Simulation summary

[MACE-MPA-0 (machine-learned potential)] CdTiP₂O₈ (#12): volume = 13 Å³ per atom
[r2SCAN meta-GGA] NiVO₄ (#12): volume = 11 Å³ per atom
[r2SCAN+rVV10] Ta₂Nb₇ (#12), at 2 GPa: volume = 18 Å³ per atom
[BEEF-vdW] C₁₈H₁₂N₂S₂ (#2), at 2 GPa: volume = 10 Å³ per atom
[r2SCAN meta-GGA] Ba₂IrPtIn₄ (#38): volume = 27 Å³ per atom
[PET-OMat-S (machine-learned potential)] Ga7N2P5 (I-4m2), +2.25% uniaxial strain along [001]: volume = 18 Å³ per atom
[r2SCAN+D3(BJ)] AlAsSiS (#156), +0.5% biaxial strain in the (0001) plane: volume = 23 Å³ per atom
[PET-OMat-S+D3(BJ) (machine-learned potential)] BiAs₇Se₁₂ (#6): volume = 24 Å³ per atom
[r2SCAN meta-GGA] B₃AlP₃As (#25): volume = 14 Å³ per atom
[r2SCAN meta-GGA] Hf₂Ti₂Ge₃ (#12): volume = 18 Å³ per atom
[r2SCAN meta-GGA] calcite-type InBO3 (R-3c): volume = 11 Å³ per atom [experiment: volume = 10.36 Å³/atom (296 K, diffraction)]
[DFT-LDA] Co₄NiCu (#156): volume = 10 Å³ per atom
[HSE06 hybrid DFT] cubic Laves phase LaAl₂: volume = 23 Å³ per atom
[PET-OMAD-S (machine-learned potential)] In₂Al₃N₃P₂ (#160), -1.5% uniaxial strain along [0001]: volume = 16 Å³ per atom
[PET-OMat-S (machine-learned potential)] Fe3Si2 (R-3m), -1.5% biaxial strain in the (0001) plane: volume = 12 Å³ per atom
[r2SCAN meta-GGA] TaCo₂ (#227), -0.75% biaxial strain in the (001) plane (remark: doubtful): volume = 13 Å³ per atom [experiment: unstrained TaCo2 (Fd-3m): volume = 12.59 Å³/atom (diffraction)]
[DFT (PBEsol)] ordered Hf₃Al₀.₅Ga₀.₅N (#38): volume = 16 Å³ per atom
[DFT (PBEsol)] BaSrCaLaTe₄ (#10): volume = 35 Å³ per atom
[DFT-LDA] La₄SbP₂Te (#10): volume = 29 Å³ per atom
[rVV10] Ge2H7NS (Cc): volume = 13 Å³ per atom
[r2SCAN meta-GGA] Gd3Pb7 (Cmmm): volume = 29 Å³ per atom
[DFT (PBEsol)] Ti₄N₅ (#87): volume = 10 Å³ per atom
[r2SCAN+rVV10] ReNb₂WSe₈ (#187): volume = 21 Å³ per atom
[r2SCAN+D3(BJ)] ordered GaTe₀.₅Se₀.₅ (#156): volume = 27 Å³ per atom
[DFT (PBEsol)] MnFe₂PtNi₂ (#47): volume = 12 Å³ per atom
[DFT (PBEsol)] ordered Sb₀.₅P₀.₅As₂Al₂ (#44), at 8 GPa: volume = 22 Å³ per atom
[DFT (PBEsol)] Sn₆Se₅Te (#12), at 2 GPa: volume = 26 Å³ per atom
[PET-OMat-S (machine-learned potential)] Mg₂Hg₃ZnS₆ (#156): volume = 25 Å³ per atom
[HSE06 hybrid DFT] Sr₃Ga₂As₄ (#15), +0.8% biaxial strain in the (100) plane: volume = 27 Å³ per atom
[PET-OMat-S (machine-learned potential)] TiPtGe₂ (#26), -1.5% uniaxial strain along [010] (remark: doubtful: it relaxed to a cell whose proportions differ from the given one's by over 8%): volume = 17 Å³ per atom
[r2SCAN meta-GGA] AgZnSeH (#166): volume = 17 Å³ per atom
[HSE06 hybrid DFT] Mg₂AlSi₂ (#71), -1.6% uniaxial strain along [010]: volume = 18 Å³ per atom